Computed values

Q: What does PBE+D3(BJ) give for W2Mo2SeS7 (Cm)?
A: The heat of formation is -0.94 eV/atom.

Q: What does LDA give for WTiO4 (Cmmm)?
A: The heat of formation is -2.80 eV/atom.

Task: estimate the PBE result for InGaO3 (R32) (remark: doubtful: it includes the strain energy of another functional's geometry).
Answer: heat of formation -1.59 eV/atom

Q: What does SevenNet-l3i5 (machine-learned potential) give for Nb2Mo2S5Se3 (#156) (remark: doubtful: it includes the strain energy of another functional's geometry)?
A: The heat of formation is -0.82 eV/atom.

In experiments on SbNa3 (Na3Bi type, P63/mmc), the formation enthalpy is -0.512 eV/atom (298 K).
Task: estimate the MACE-MPA-0 (machine-learned potential) result for cubic SbNa3.
Answer: heat of formation -0.41 eV/atom

Task: estimate the PBEsol result for WMoO6 (#129).
Answer: heat of formation -2.10 eV/atom

Q: What does PBE give for Co4Al3B2 (#123)?
A: The heat of formation is -0.44 eV/atom.

Q: What does RPBE give for CSiO4 (#65) (remark: doubtful: it includes the strain energy of another functional's geometry)?
A: The heat of formation is -0.58 eV/atom.

Q: What does PET-OMat-S (machine-learned potential) give for In6P5As (P3m1)?
A: The heat of formation is -0.23 eV/atom.

Task: estimate the PBE result for ZnInGe (#216).
Answer: heat of formation 0.18 eV/atom

Q: What does r2SCAN give for CuZr (Cmcm)?
A: The heat of formation is -0.14 eV/atom.

Task: estimate the r2SCAN+D3(BJ) result for Sn4S3Se4Te (#156).
Answer: heat of formation -0.42 eV/atom

Q: What does r2SCAN+rVV10 give for Ba2ScNbO6 (#123) (remark: doubtful: it includes the strain energy of another functional's geometry)?
A: The heat of formation is -3.42 eV/atom.

Task: estimate the PBEsol result for HfNbO4 (#18).
Answer: heat of formation -3.07 eV/atom

As measured, IrSi (Pnma) has a formation enthalpy of -129 kJ/mol.
Task: estimate the revTPSS result for MnP-type IrSi (remark: doubtful: it includes the strain energy of another functional's geometry).
Answer: heat of formation -0.73 eV/atom

Experimentally, YTaO4 (M' monoclinic, P2/c) has a formation enthalpy of -2067 kJ/mol (powder, 298 K, oxide melt solution calorimetry with literature oxide enthalpies).
Task: estimate the r2SCAN result for YTaO4 (#115) (remark: doubtful: it includes the strain energy of another functional's geometry).
Answer: heat of formation -3.36 eV/atom

Q: What does LDA give for NiCu2Al (#10)?
A: The heat of formation is -0.27 eV/atom.

Q: What does PBEsol give for beta-pyrochlore CsW2O6?
A: The heat of formation is -2.24 eV/atom.

Task: estimate the AM05 result for PtRuGeSi (Pm) (remark: doubtful: it includes the strain energy of another functional's geometry).
Answer: heat of formation -0.58 eV/atom

Q: What does rSCAN give for ZrWSn2S4 (P-6m2) (remark: doubtful: it includes the strain energy of another functional's geometry)?
A: The heat of formation is -0.86 eV/atom.

Q: What does PET-OMat-S (machine-learned potential) give for Ge7Sn (P3m1)?
A: The heat of formation is 0.03 eV/atom.

Task: estimate the rev-vdW-DF2 result for Sr2Pd2Mg (#15) (remark: doubtful: it includes the strain energy of another functional's geometry).
Answer: heat of formation -0.53 eV/atom

Task: estimate the r2SCAN result for CuAu-ordered GaAlAs2 (#115).
Answer: heat of formation -0.54 eV/atom

Task: estimate the r2SCAN result for Sc2GeHfO7 (#8).
Answer: heat of formation -3.28 eV/atom

Task: estimate the LDA result for GeIn2Te4 (#166).
Answer: heat of formation -0.08 eV/atom

Task: estimate the PBE+D3(BJ) result for In2GaAlP4 (P3m1) (remark: doubtful: it includes the strain energy of another functional's geometry).
Answer: heat of formation -0.29 eV/atom

Q: What does PET-OMat-S (machine-learned potential) give for PtRu2GaAl2 (Cmmm)?
A: The heat of formation is -0.71 eV/atom.

Task: estimate the MS2 result for SnSi2 (#156) (remark: doubtful: it includes the strain energy of another functional's geometry).
Answer: heat of formation 0.19 eV/atom

Q: What does MS2 give for Cd5SSe2Te2 (#44)?
A: The heat of formation is -0.49 eV/atom.

In the lab, GaSb (zincblende, F-43m) shows a formation enthalpy of -44 kJ/mol (298 K).
Task: estimate the r2SCAN result for wurtzite GaSb (P63mc) (started as wurtzite).
Answer: heat of formation -0.22 eV/atom

Task: estimate the MACE-MPA-0 (machine-learned potential) result for BiSbSe2Br2 (#11) (remark: doubtful: it includes the strain energy of another functional's geometry).
Answer: heat of formation -0.56 eV/atom

Task: estimate the PET-OMat-S (machine-learned potential) result for HfTaZrN3 (#156).
Answer: heat of formation -1.53 eV/atom